In experiments on SnTe (Fm-3m), the density is 6.472 g/cm³ (cubic, single crystal, 80 K). rev-vdW-DF2 predicts that rock-salt tin telluride (space group Fm-3m) has a ρ of 6.33 g/cc, an energy relative to the most stable decomposition products of -61 meV atom⁻¹ and a DOS at the Fermi level of 0.00 per eV per atom.
HSE gives Li8 O6 Th1 (space group R-3) a computed band gap Eg of 6.05 eV.
r²SCAN gives Cu5 O3 (space group P-3m1) a bulk modulus K of 65 GPa.
the study of adsorption in HSE06 (starting from r2SCAN+rVV10's structures) predicts that the (001) surface of Cs5RbPtTe2 (space group Pnma) has a DFT-HSE06 adsorption energy of atomic hydrogen of -0.16 eV.
Experimentally, K2 O3 Sn2 (R-3m) has a volume of 21.28 Å³/atom (diffraction). r²SCAN gives K2 O3 Sn2 (space group C2/m) a cell volume per atom of 21.0 A^3/atom.
r²SCAN gives La3 Ru2 Sn3 (space group C2/m) a ρ of 7.76 g/cc, an energy relative to the most stable decomposition products of 21 meV atom⁻¹, an energy of cohesion of 4.95 eV/atom and a DOS at the Fermi level of 0.59 per eV per atom.
r2SCAN+rVV10 predicts that Mg2 N4 Sb1 Sc1 (space group P2/c) has a shear modulus of 138 GPa and a modulus of elasticity in tension of 330 GPa.
r²SCAN gives Ir1 Ru2 W1 (space group Ama2) a ρ of 16.96 g/cc, an energy relative to the most stable decomposition products of 13 meV atom⁻¹, an energy of cohesion of 7.15 eV/atom and a DOS at the Fermi level of 0.63 per eV per atom.
r²SCAN gives the (10-14) Al1 B2 La1 O6 surface (space group R-3) a surface energy per unit area of 0.73 J m⁻².
r²SCAN gives the (131) copper metavanadate surface (space group P21/c) (remark: perhaps lowered by a distortion) a surface energy per unit area of 0.65 J m⁻².
r²SCAN gives the (111) Ca1 Ge3 La1 surface (space group Fmmm) an electron work function of 3.38 eV.
r²SCAN gives the (10-13) B6 Ca17 Hg1 O18 Sb6 surface (space group P31m) a surface energy per unit area of 0.89 J m⁻².